| compound | symmetry | case | method | theoretical band gap [eV] | measured |
|---|---|---|---|---|---|
| TiMoN2 | P63/mmc | (0001) plane strained biaxially by -2% | r2SCAN | 0.00 | - |
| Pb2HfSnO6 | P4/mmm | - | LDA | 2.38 | - |
| magnesium titanate | P4mm | - | HSE06 | 4.68 | MgTiO3 (R-3): band gap = 3.7 eV (298 K) |
| Y2Al3N5 | I4/mmm | - | r2SCAN | 0.74 | - |
| InAuPdSb | F-43m | - | r2SCAN | 0.00 | - |
| Co2VSi | Fm-3m | on the lattice of Co2FeSi | PBEsol | 0.00 | - |
| Sr2TiSnO6 | P4/mmm | - | rVV10 | 1.88 | - |
| beryllium selenate | I-4 | at the lattice parameters of BeSO4 | rSCAN | 5.24 | - |
| ZrNbIr2 | Pm | at the lattice parameters of ZrNbNi2 | r2SCAN | 0.00 | - |
| silver bismuth sulfide | R-3m | initial symmetry P-3m1 | HSE06@PBE | 1.08 | AgBiS2 (alloy, Fm-3m): band gap = 0.98 eV (295 K, UV-Vis-NIR absorption) |
| LuInGa2O6 | P-3m1 | (0001) plane strained biaxially by -1% | HSE06@PBE | 3.80 | - |
| Zn2GeSiN4 | P21 | - | optB88-vdW | 2.96 | - |
| ScTi4TaGa8 | C2/m | -3% [001] uniaxial strain | LAK | 0.00 | - |
| Ge2SiN4 | Cc | +1.5% biaxial strain in the (100) plane | HSE06@PBE | 3.90 | - |
| Li4YTaO6 | C2 | - | PBE0@PBE | 6.59 | - |
| barium tritelluride | P-421m | - | PBEsol | 0.69 | - |